Calculated properties

cubic ZrGe (#225); PET-OMat-S (machine-learned potential); VRH shear modulus G 37.86 GPa; modulus of elasticity (Hill average) 101.5 GPa; elastic stiffness constant C$_{11}$ 254.9 GPa; elastic stiffness constant C$_{12}$ 31.45 GPa; elastic stiffness constant C$_{44}$ 14.54 GPa
rhombohedral ordered GaP$_{0.6}$As$_{0.4}$ (#160); GFN1-xTB (tight binding); VRH shear modulus G 35.37 GPa; modulus of elasticity (Hill average) 89.58 GPa; elastic stiffness constant C$_{11}$ 116.9 GPa; elastic stiffness constant C$_{12}$ 40.81 GPa; elastic stiffness constant C$_{13}$ 33.68 GPa; elastic stiffness constant C$_{33}$ 124.8 GPa
orthorhombic RbVNiO$_6$ (#74); PET-OMat-S (machine-learned potential); VRH shear modulus G 46.15 GPa; modulus of elasticity (Hill average) 114.8 GPa; Poisson's ratio (Hill) 0.243; polycrystalline longitudinal sound velocity 5.799 km s⁻¹; polycrystalline shear wave velocity 3.378 km s⁻¹; Debye temperature Θ$_D$ from the average sound velocity 471.1 K
NbWAl10 (R-3); PET-OMAD-S (machine-learned potential); VRH shear modulus G 88.67 GPa; modulus of elasticity (Hill average) 212.7 GPa; elastic stiffness constant C$_{11}$ 210.5 GPa; elastic stiffness constant C$_{12}$ 49.99 GPa; elastic stiffness constant C$_{13}$ 73.65 GPa; elastic stiffness constant C$_{33}$ 256.0 GPa
rhombohedral AgYS$_2$ (#166); PBEsol; VRH shear modulus G 17.93 GPa; modulus of elasticity (Hill average) 49.94 GPa; elastic stiffness constant C$_{11}$ 140.7 GPa; elastic stiffness constant C$_{12}$ 63.56 GPa; elastic stiffness constant C$_{13}$ 57.50 GPa
HfZrO3Se (Pmm2); PBEsol; VRH shear modulus G 30.49 GPa; modulus of elasticity (Hill average) 79.53 GPa; Poisson's ratio (Hill) 0.304; polycrystalline longitudinal sound velocity 3.919 km s⁻¹; polycrystalline shear wave velocity 2.080 km s⁻¹
Si5C3Ge2 (I-4m2); PET-MAD-S 1.6 (machine-learned potential); VRH shear modulus G 83.92 GPa; modulus of elasticity (Hill average) 210.6 GPa; elastic stiffness constant C$_{11}$ 214.7 GPa; elastic stiffness constant C$_{12}$ 83.98 GPa; elastic stiffness constant C$_{13}$ 109.6 GPa; elastic stiffness constant C$_{33}$ 269.1 GPa
rhombohedral W$_2$Co$_3$Ag (#166); EAM (force field); VRH shear modulus G 79.24 GPa; modulus of elasticity (Hill average) 212.5 GPa; elastic stiffness constant C$_{11}$ 342.1 GPa; elastic stiffness constant C$_{12}$ 168.1 GPa; elastic stiffness constant C$_{13}$ 161.4 GPa; elastic stiffness constant C$_{33}$ 339.3 GPa
fcc Cu; rev-vdW-DF2 (remark: doubtful); VRH shear modulus G 55.94 GPa; modulus of elasticity (Hill average) 150.4 GPa; elastic stiffness constant C$_{11}$ 199.4 GPa; elastic stiffness constant C$_{12}$ 141.2 GPa; elastic stiffness constant C$_{44}$ 86.48 GPa; Poisson's ratio (Hill) 0.344 [lab value: shear modulus = 46 GPa (fcc), Young's modulus = 117 GPa (hard temper), C11 = 168 GPa (single crystal, 300 K), C12 = 124.9 GPa (0 K, adiabatic), C44 = 75 GPa (from elastic measurements), Poisson's ratio = 0.34 (isotropic)]
cubic KAlO$_2$; WC; VRH shear modulus G 36.07 GPa; modulus of elasticity (Hill average) 95.98 GPa; elastic stiffness constant C$_{11}$ 111.5 GPa; elastic stiffness constant C$_{12}$ 85.70 GPa; elastic stiffness constant C$_{44}$ 69.52 GPa
orthorhombic Ba$_2$SrTi$_3$O$_9$ (#65); rigid-ion Morse (force field); VRH shear modulus G 89.34 GPa; modulus of elasticity (Hill average) 226.9 GPa; Poisson's ratio (Hill) 0.270; polycrystalline longitudinal sound velocity 7.040 km s⁻¹; polycrystalline shear wave velocity 3.952 km s⁻¹; Debye temperature Θ$_D$ from the average sound velocity 563.0 K
orthorhombic GeWO$_5$ (#38); PET-OMAD-S (machine-learned potential); VRH shear modulus G 83.47 GPa; modulus of elasticity (Hill average) 218.5 GPa; maximum phonon frequency at Γ (simulation cell) 933.5 cm^-1; Poisson's ratio (Hill) 0.309; polycrystalline longitudinal sound velocity 6.856 km s⁻¹; polycrystalline shear wave velocity 3.604 km s⁻¹
glaserite-type K$_{1.5}$Na$_{0.5}$SeO$_4$; r2SCAN; VRH shear modulus G 20.78 GPa; modulus of elasticity (Hill average) 51.86 GPa; elastic stiffness constant C$_{11}$ 63.63 GPa; elastic stiffness constant C$_{12}$ 22.70 GPa; elastic stiffness constant C$_{13}$ 13.36 GPa
trigonal CaMn$_2$S$_3$ (#164); PET-OMat-S (machine-learned potential); VRH shear modulus G 37.30 GPa; modulus of elasticity (Hill average) 93.92 GPa; elastic stiffness constant C$_{11}$ 117.1 GPa; elastic stiffness constant C$_{12}$ 45.87 GPa; elastic stiffness constant C$_{13}$ 35.44 GPa; elastic stiffness constant C$_{33}$ 117.2 GPa
SrCdAsI (Pmm2); SevenNet-l3i5+D3(BJ) (machine-learned potential) (remark: doubtful: it relaxed to a cell whose proportions differ from the given one's by over 8%); VRH shear modulus G 4.54 GPa; modulus of elasticity (Hill average) 12.77 GPa; Poisson's ratio (Hill) 0.408; polycrystalline longitudinal sound velocity 2.634 km s⁻¹; polycrystalline shear wave velocity 1.039 km s⁻¹; Debye temperature Θ$_D$ from the average sound velocity 102.8 K
cubic SnO$_2$ (#205); PBEsol; VRH shear modulus G 105.3 GPa; modulus of elasticity (Hill average) 271.0 GPa; energy difference ΔE vs. the rutile-type polymorph 80.57 meV per atom; Poisson's ratio (Hill) 0.286; polycrystalline longitudinal sound velocity 6.865 km s⁻¹; polycrystalline shear wave velocity 3.755 km s⁻¹ [lab value: SnO2 (P42/mnm): shear modulus = 101.8 GPa (single crystal, average of measured elastic constants), Young's modulus = 230 GPa (typical, dense ceramic), Poisson's ratio = 0.29 (single crystal, Voigt-Reuss-Hill average of ultrasonic elastic constants); SnO2 (cassiterite, P42/mnm): longitudinal speed of sound = 6.95 km/s (mean value for mineral); SnO2 (rutile, P42/mnm): transverse speed of sound = 3.818 km/s (298 K, Hill average from single-crystal constants, ultrasonic pulse)]
Sb4Se3Te3 (P-1); PET-OMat-S+D3(BJ) (machine-learned potential); VRH shear modulus G 18.18 GPa; modulus of elasticity (Hill average) 45.73 GPa; Poisson's ratio (Hill) 0.257; polycrystalline longitudinal sound velocity 2.966 km s⁻¹; polycrystalline shear wave velocity 1.696 km s⁻¹; Debye temperature Θ$_D$ from the average sound velocity 182.4 K
monoclinic ordered In$_{0.25}$Sc$_{0.5}$Al$_{0.25}$N (#10); PET-OMAD-S (machine-learned potential); VRH shear modulus G 120.9 GPa; modulus of elasticity (Hill average) 303.5 GPa; Poisson's ratio (Hill) 0.255; polycrystalline longitudinal sound velocity 8.172 km s⁻¹; polycrystalline shear wave velocity 4.685 km s⁻¹; Debye temperature Θ$_D$ from the average sound velocity 700.1 K
monoclinic AlB$_5$N$_3$As$_3$ (#8); GFN1-xTB (tight binding); VRH shear modulus G 118.4 GPa; modulus of elasticity (Hill average) 290.1 GPa
tetragonal CdBe$_4$Se$_5$ (#119); PET-OMat-S (machine-learned potential); VRH shear modulus G 38.79 GPa; modulus of elasticity (Hill average) 97.19 GPa; elastic stiffness constant C$_{11}$ 123.8 GPa; elastic stiffness constant C$_{12}$ 22.35 GPa; elastic stiffness constant C$_{13}$ 46.49 GPa; elastic stiffness constant C$_{33}$ 112.3 GPa
Li (Im-3m); SevenNet-0 (machine-learned potential); VRH shear modulus G 5.07 GPa; modulus of elasticity (Hill average) 13.88 GPa; elastic stiffness constant C$_{11}$ 20.19 GPa; elastic stiffness constant C$_{12}$ 16.42 GPa; elastic stiffness constant C$_{44}$ 9.58 GPa; Poisson's ratio (Hill) 0.369 [lab value: shear modulus = 4.24 GPa (bcc, 298 K), Young's modulus = 12 GPa, C11 = 13.42 GPa (bcc, single crystal, 298 K), C12 = 11.44 GPa (bcc, single crystal, 298 K), C44 = 8.8 GPa (298 K, EBSD-coupled nanoindentation), Poisson's ratio = 0.381 (acoustic pulse-echo)]
monoclinic InTe (#12); PBE+D3 (remark: doubtful: it relaxed to a cell whose proportions differ from the given one's by over 8%); VRH shear modulus G 14.79 GPa; modulus of elasticity (Hill average) 36.85 GPa; Poisson's ratio (Hill) 0.246
hexagonal WO$_2$ (#194); rev-vdW-DF2; VRH shear modulus G 68.83 GPa; modulus of elasticity (Hill average) 175.5 GPa; elastic stiffness constant C$_{11}$ 544.0 GPa; elastic stiffness constant C$_{12}$ 178.5 GPa; elastic stiffness constant C$_{13}$ 18.19 GPa
rhombohedral In$_7$PAs$_6$ (#146); GFN1-xTB (tight binding); VRH shear modulus G 13.58 GPa; modulus of elasticity (Hill average) 37.62 GPa; elastic stiffness constant C$_{11}$ 75.77 GPa; elastic stiffness constant C$_{12}$ 45.58 GPa; elastic stiffness constant C$_{13}$ 42.32 GPa; elastic stiffness constant C$_{33}$ 78.92 GPa
trigonal ordered CuIn$_{0.5}$Al$_{0.5}$O$_2$ (#164); MACE-MPA-0 (machine-learned potential); VRH shear modulus G 42.75 GPa; modulus of elasticity (Hill average) 115.6 GPa; elastic stiffness constant C$_{11}$ 172.8 GPa; elastic stiffness constant C$_{12}$ 81.47 GPa; elastic stiffness constant C$_{13}$ 87.86 GPa; elastic stiffness constant C$_{33}$ 378.2 GPa
rhombohedral ordered InAs$_{0.6}$Sb$_{0.4}$ (#160); MACE-MPA-0+D3(BJ) (machine-learned potential); VRH shear modulus G 17.09 GPa; modulus of elasticity (Hill average) 45.95 GPa; elastic stiffness constant C$_{11}$ 79.64 GPa; elastic stiffness constant C$_{12}$ 37.94 GPa; elastic stiffness constant C$_{13}$ 32.03 GPa; elastic stiffness constant C$_{33}$ 80.41 GPa
CsRbSnI6 (F-43m); PBE; VRH shear modulus G 3.76 GPa; modulus of elasticity (Hill average) 9.78 GPa; elastic stiffness constant C$_{11}$ 11.43 GPa; elastic stiffness constant C$_{12}$ 6.54 GPa; elastic stiffness constant C$_{44}$ 5.02 GPa; Poisson's ratio (Hill) 0.300
tetragonal Cd$_2$ZnTe$_3$ (#119); PBE; VRH shear modulus G 16.01 GPa; modulus of elasticity (Hill average) 42.16 GPa; elastic stiffness constant C$_{11}$ 63.37 GPa; elastic stiffness constant C$_{12}$ 19.47 GPa; elastic stiffness constant C$_{13}$ 31.57 GPa
Al3PAsSb (Cm); PET-OMat-S (machine-learned potential); VRH shear modulus G 35.09 GPa; modulus of elasticity (Hill average) 88.75 GPa
TaMo (Cmmm); PET-OMAD-S (machine-learned potential); VRH shear modulus G 61.20 GPa; modulus of elasticity (Hill average) 167.9 GPa; Poisson's ratio (Hill) 0.372; polycrystalline longitudinal sound velocity 4.621 km s⁻¹; polycrystalline shear wave velocity 2.087 km s⁻¹; Debye temperature Θ$_D$ from the average sound velocity 276.0 K
monoclinic Ga$_5$NP$_3$As (#8); PET-OMat-S (machine-learned potential); VRH shear modulus G 51.14 GPa; modulus of elasticity (Hill average) 126.2 GPa
CdHgSeTe (P3m1); MACE-MPA-0 (machine-learned potential); VRH shear modulus G 12.70 GPa; modulus of elasticity (Hill average) 34.10 GPa; elastic stiffness constant C$_{11}$ 55.51 GPa; elastic stiffness constant C$_{12}$ 31.54 GPa; elastic stiffness constant C$_{13}$ 22.87 GPa; elastic stiffness constant C$_{33}$ 59.57 GPa